## tetragonal Fe6Zn2BN in P4/mmm
PBE results
crystallographic density D_x: 7.476 g/cc
mean nearest-neighbour distance: 2.033 angstrom
length of lattice vector a: 3.790 angstrom
c lattice constant: 7.586 angstrom
average distance from the Fe site to its 2 nearest neighbors: 1.896 angstrom

## hexagonal InHfN2F in P-6m2
LDA results
calculated band gap: 0.53 eV

## hexagonal Co-Ni-Cu compound CoNi2Cu in P-6m2
r2SCAN results
electronic DOS in a window of about ±0.2 eV centered on the Fermi energy: 0.986 states/eV per atom
average electron speed at the Fermi level: 3.473 10⁵ m/s
DOS spin polarization near E_F: -70.27 %
maximum atom-resolved spin moment: 1.992 Bohr magnetons

## β-silicon nitride, under uniaxial strain of -2% in the [1-100] direction
PBE results
remark: without LO-TO splitting
maximum zone-center phonon frequency (no LO-TO splitting): 1037 1/cm
measured: unstrained Si3N4 (P63/m): highest zone-centre phonon 1047 cm⁻¹ (Raman)

## Fe2PtPdNi4 in Amm2, -1.5% uniaxial strain along [001]
PBEsol results
V/N: 11.8 Å³/atom

## GeSi2O6 in C222
optB88-vdW results
calculated E_g (direct): 4.512 eV

## Y2PdCdSn4 in P4/mmm
PBEsol results
length of lattice vector a: 4.556 angstrom
c lattice constant: 8.646 angstrom
crystallographic density D_x: 8.062 g/cc
mean nearest-neighbour distance: 3.105 angstrom

## tetragonal YInF6 (yttrium indium fluoride) in P4/mmm, (110) biaxial strain, ε = -0.75%
PBEsol results
calculated E_g (direct): 4.899 eV

## orthorhombic Ta-Zn-Sn compound Ta2ZnSn in Pmmm, +1.6% equibiaxial strain in (001), other strain components zero
PBE results
remark: doubtful
average electron speed at the Fermi level: 4.311 10⁵ m/s

## rhombohedral ordered Sc0.6In0.4N in R-3m, under uniaxial strain of -2% in the [0001] direction
PBEsol results
length of lattice vector a: 3.236 angstrom
c lattice constant: 38.40 angstrom
crystallographic density D_x: 6.219 g/cc
mean nearest-neighbour distance: 2.254 angstrom
shortest In–X distance (X in the first shell): 2.296 angstrom
longest In–X distance (X = first-shell neighbor): 2.298 angstrom

## monoclinic titanium orthosilicate (TiSiO4) in P2, P = 5 GPa
AM05 results
remark: doubtful
harmonic mean of the directional hole effective masses: 3.010 m₀

## tetragonal Ga2InPAs2 in I-4m2
PW91 results
remark: doubtful: it includes the strain energy of another functional's geometry
ΔE_f: -0.30 eV atom⁻¹

## monoclinic Mg3GeO4 in Cm
HSE06@PBE results
calculated band gap: 2.99 eV

## trigonal InGa2P3 (indium gallium phosphide) in P3m1, keeping the InGa2As3 lattice
PET-MAD-S 1.6 (machine-learned potential) results
bulk modulus B_0: 45 GPa

## LuRu3B2 in P6/mmm, +3% biaxial strain in the (0001) plane, other dimensions held
PBEsol results
calculated band gap: 0.00 eV
measured: unstrained LuRu3B2 (P6/mmm): band gap 0 eV (a metal, no gap)

## trigonal YScAlN3 (yttrium scandium aluminum nitride) in P3m1, +1.5% equibiaxial strain in (0001), other strain components zero
PBEsol results
E_strain: 7.445 meV atom⁻¹
mean biaxial stress (tension positive): 7.074 GPa